| Formula | Space group | expt. | Functional | Volume [Å³/atom] |
|---|---|---|---|---|
| Ge4Ir4LaSr | Cmmm, No. 65 | - | MACE-MPA-0 (machine-learned potential) | 19 |
| AsBeNa | P63/mmc, No. 194 | volume = 18.85 Å³/atom (diffraction) | vdW-DF3-opt1 | 18 |